Calculated properties

We ran r2SCAN+U on cubic ZnCoFe4O8 (F-43m, No. 216) and found that its volume is 10.8 Å³/atom. We ran r2SCAN+rVV10 on Ba2Cd3Al (Pma2) and found that its volume is 30.1 Å³/atom. We ran r2SCAN+U on monoclinic PdSO4 (palladium sulfate) (C2/c, No. 15) and found that its volume is 14.2 Å³/atom. When monoclinic Na2Tl4(CO3)3 (Cm, No. 8) is calculated with DFT-r2SCAN, the volume is 18.5 Å³/atom. We ran DFT-r2SCAN on hexagonal ZrPtP (P6_3/mmc, No. 194) and found that its volume is 17.1 Å³/atom. When high-pressure clinoenstatite (magnesium metasilicate) (C2/c, No. 15) is calculated with DFT-HSE06, the volume is 10.2 Å³/atom. Experimentally, MgSiO3 (Pbca) has a volume of 10.40 Å³/atom (diffraction). When orthorhombic Pa2O4S (Cmmm, No. 65) is calculated with DFT-r2SCAN, the volume is 17.9 Å³/atom. When monoclinic CoCl2 (cobalt chloride) (Cm, No. 8) is calculated with r2SCAN+rVV10, the volume is 20.7 Å³/atom. In the lab, CoCl2 (R-3m) shows a volume of 21.09 Å³/atom (diffraction). When Nd2O2S (P-3m1) is calculated with DFT-PBE, the volume is 18.9 Å³/atom. Measurements on it find a volume of 18.31 Å³/atom (diffraction). When tetragonal Th2N2Te (I4/mmm, No. 139) is calculated with rev-vdW-DF2, the volume is 21.8 Å³/atom. Experimentally, it has a volume of 21.81 Å³/atom (diffraction). When Cr2V3Se6 (R3) is calculated with DFT-r2SCAN, the volume is 19.1 Å³/atom. When tetragonal NiBe7B2 (I4/mmm, No. 139) (ISPIN = 1) is calculated with DFT-r2SCAN, the volume is 8.1 Å³/atom.